Within r2SCAN+D3(BJ), the CN(010) surface [No. 58] (d_slab = 13.2 Å) (remark: doubtful) is found to have an E_vac − E_F of 4.5 eV.
A slab cut parallel to the (11-20) plane of Cs2I3K (t_film ≈ 10 Å, surface ∥ parent {110}_cubic, outermost Cs → Na) was studied in r²SCAN, where its EA equals 2.1 eV.
A Pb-on-Mg substitution (PbMg) in MgPt2W [No. 123] (substitution level 1/8) was studied in optB86b-vdW (remark: doubtful: it includes the strain energy of another functional's geometry), where its ΔE_sub equals 2.0 eV.
Within SCAN+rVV10, an In-on-Pd substitution (InPd) in BaLa2O5Pd [No. 127] (substitution level 1/4) is found to have a calculated E_gap (HOMO-LUMO) of 0.782 eV.
The (010) surface of Sr2ScZrO6 [P21/c] (8.7 Å film) was studied in HISS, where its electronic density of states near the Fermi level (within about 0.2 eV) equals 0.507 states/eV per atom.
BiCuSr [No. 194] was studied in MACE-MPA-0 (machine-learned potential), where its volume equals 28 Å3/atom.
The (10-10) surface of HgZnO2 [R-3m] (5.5 Å film) was studied in GGA-PBEsol, where its VBM depth below vacuum equals 5.1 eV.
A (110) film of CaPdBi (about 7 Å thick, with Sr for the outermost Ca) was studied in HSE (remark: doubtful), where its electronic density of states near the Fermi level (within about 0.2 eV) equals 0.592 states/eV per atom.
Within r²SCAN, the neutral Ru vacancy (VRu) (next to 2 Co and 10 Ru) in CoRu5 [No. 155] (periodic cell with 24 atoms) is found to have an electronic density of states near the Fermi level (within about 0.4 eV) of 0.957 states/eV per atom, a DOS spin polarization near E_F of -2.42 % and a highest spin magnetic moment among all atomic sites of 1.623 μ_B.
GaB4P4Sb [I-4] was studied in r²SCAN, where its a-axis lattice constant equals 7.649 angstrom and its lattice parameter c equals 4.878 angstrom.
Within HSE, the CaMg5Se6(010) surface [No. 12] (d_slab = 17.6 Å) is found to have a calculated band gap of 1.9 eV.
Within DSH, a F-on-O substitution (FO) (site 1 of 5) in CoC14N2H18O5 [No. 6] (substitution level 1/5) is found to have a calculated E_gap (HOMO-LUMO) of 3.323 eV, a net magnetic moment of the simulation cell (spin only) of 2 μ_B and a highest spin magnetic moment among all atomic sites of 2.751 μ_B.
CoNi2Pt3 [No. 12] was studied in rev-vdW-DF2, where its magnetization M equals 0.7 μ_B/atom.
Within MACE-MPA-0 (machine-learned potential), CoNbTa [No. 69] is found to have an E_form of -0.2 eV atom⁻¹.
The (100) surface of AgSnBi [I4mm] (8.4 Å film) was studied in HISS, where its E_vac − E_F equals 4.2 eV.
Within MACE-MPA-0+D3(BJ) (machine-learned potential), RbTl2Tb3S6 [C2/m] is found to have a polycrystalline shear modulus in the Voigt-Reuss-Hill approximation of 26.81 GPa, a Hill Young's modulus E_H of 67.01 GPa, a largest normal-mode wavenumber at the simulation cell's Brillouin-zone center of 270.9 cm-1, a VRH Poisson's ratio of 0.250, a speed of sound (longitudinal, polycrystalline) of 3.608 km/s and a shear sound speed (polycrystalline) of 2.084 km/s.
Within GGA-PBEsol, Ta3Ir [Pm-3n] is found to have an electronic density of states near the Fermi level (within about 0.4 eV) of 0.555 states/eV per atom.
Within r2SCAN+SOC, the Nb2Ru3Ti(101) surface [No. 123] (d_slab = 11.6 Å) (remark: doubtful: it includes the strain energy of another functional's geometry) is found to have a surface energy per unit area of 2.6 J/m².
Within PBEsol+DMFT, HfTaV [No. 156] is found to have a maximum PM-phase persistent d-shell moment of 0.691 μ_B, a largest instantaneous d-shell magnetic moment of 2.001 μ_B and a quasiparticle mass renormalisation of 1.415.
C4Sc2Zr3 [No. 12] was studied in PET-OMat-S (machine-learned potential) (remark: without LO-TO splitting), where its highest optical phonon frequency at Γ equals 605 cm-1.
Within rVV10, the neutral Te vacancy (VTe) (site 1 of 6) in Mo3S2Te6W [No. 8] (periodic cell with 24 atoms) (remark: doubtful) is found to have a net magnetic moment of the simulation cell (spin only) of 0.222 μ_B and a highest spin magnetic moment among all atomic sites of 0.102 μ_B.
A Te-on-Cd substitution (TeCd) in chalcopyrite cadmium germanium diarsenide (substitution level 1/8) was studied in GGA-PBEsol, where its ΔE_sub equals 1.7 eV.
Within GGA-PBEsol, Ge2Hg2Sr3 [No. 71] is found to have an a-axis lattice constant of 4.686 angstrom, a b of 4.484 angstrom, a lattice parameter c of 19.54 angstrom, a density ρ of 6.546 g/cm³, a mean nearest-neighbor separation of 2.959 angstrom and an average distance from Ge to its 2 nearest neighbors of 2.669 angstrom.
A Lu-on-Y substitution (LuY) (next to 6 N and 2 O) in N2OTaY [No. 26] (substitution level 1/8) was studied in HSE, where its calculated widest gap in the density of states around E_F equals 2.436 eV and its calculated E_gap (HOMO-LUMO) equals 2.436 eV. In the lab, undoped N2OTaY (alloy, Pnma) shows a band gap of 2.1 eV (diffuse reflectance).